First-principles data

r2SCAN predicts that Mg2In [P-1] has a ΔHf of -0.1 eV atom⁻¹.

r2SCAN gives Ba6W2ON6 [R-3] a ΔHf of -1.2 eV atom⁻¹.

r2SCAN gives orthorhombic YTa3C4 [Cmmm] a ΔHf of -0.6 eV atom⁻¹.

r2SCAN+rVV10 predicts that C5H5N5 [P21/c] has a ΔHf of 0.2 eV atom⁻¹.

r2SCAN predicts that rhombohedral Ba2SrReO6 [R-3] has a ΔHf of -2.7 eV atom⁻¹.

r2SCAN gives Tl3Sc2VS6 [C2/m] a ΔHf of -1.4 eV atom⁻¹.

r2SCAN gives tetragonal Ti3Rh12Sn [P4/mmm] a ΔHf of -0.6 eV atom⁻¹.

r2SCAN gives orthorhombic InNb2F11 [Ibam] a ΔHf of -3.1 eV atom⁻¹.

r2SCAN gives triclinic K4(H3AsO4)(HSO4)2(SO4) [P-1] a ΔHf of -1.6 eV atom⁻¹.

r2SCAN+rVV10 gives rhombohedral Y2SiCl2 [R-3m] a ΔHf of -1.9 eV atom⁻¹.

r2SCAN gives trigonal Ca2MgZn6 [P-3m1] a ΔHf of -0.2 eV atom⁻¹.

r2SCAN predicts that Y6MnS8 [Fm-3m] has a ΔHf of -2.2 eV atom⁻¹.

r2SCAN predicts that SrCa2SiO [P4/mmm] has a ΔHf of -1.6 eV atom⁻¹.

r2SCAN gives orthorhombic KCeCoS3 [Cmcm] a ΔHf of -1.6 eV atom⁻¹.

r2SCAN predicts that tetragonal Hf5RhSb2 [I4/mcm] has a ΔHf of -0.6 eV atom⁻¹.

r2SCAN+rVV10 predicts that orthorhombic tin(II) selenide [Fmm2] has a ΔHf of -0.4 eV atom⁻¹. Measurements on SnSe (Pnma) find a formation enthalpy of -83.27 kJ/mol (298 K, Knudsen effusion mass spectrometry).

r2SCAN+rVV10 gives C18H12O14Yb2 [P-1] a ΔHf of -0.9 eV atom⁻¹.

r2SCAN gives LaBN [Cmcm] a ΔHf of -1.2 eV atom⁻¹.

r2SCAN predicts that cubic CaPtSi [P213] has a ΔHf of -1.1 eV atom⁻¹.

r2SCAN gives monoclinic Li3Pm2TbSe6 [C2/m] a ΔHf of -1.9 eV atom⁻¹.

r2SCAN predicts that triclinic KRu(PO4)2 [P-1] has a ΔHf of -2.0 eV atom⁻¹.

r2SCAN predicts that orthorhombic Mn3Rh5 [Amm2] has a ΔHf of -0.3 eV atom⁻¹.

r2SCAN gives rhombohedral CuAgAu4Zn2 [R-3m] a ΔHf of -0.1 eV atom⁻¹.

r2SCAN+rVV10 gives monoclinic C15H12Cl2N2O3 [Cc] a ΔHf of -0.2 eV atom⁻¹.

r2SCAN predicts that monoclinic Sr2Au2Zn3 [C2/m] has a ΔHf of -0.5 eV atom⁻¹.

r2SCAN+rVV10 gives monoclinic Tl3Bi2UTe6 [C2/m] a ΔHf of -0.5 eV atom⁻¹.

r2SCAN predicts that tetragonal Rb3Pa2H2O5 [I4/mmm] has a ΔHf of -2.4 eV atom⁻¹.

r2SCAN predicts that hexagonal BaAg3Au2 [P6/mmm] has a ΔHf of -0.4 eV atom⁻¹.

r2SCAN predicts that monoclinic Ca8SnGe2 [C2/m] has a ΔHf of -0.5 eV atom⁻¹.

r2SCAN+U predicts that monoclinic BaWF7 [P21/c] has a ΔHf of -3.2 eV atom⁻¹.

r2SCAN predicts that cubic Rb4BaPu3O12 [Im-3m] has a ΔHf of -2.6 eV atom⁻¹.

r2SCAN+rVV10 gives monoclinic RbAgPbCl4 [P21/m] a ΔHf of -1.4 eV atom⁻¹.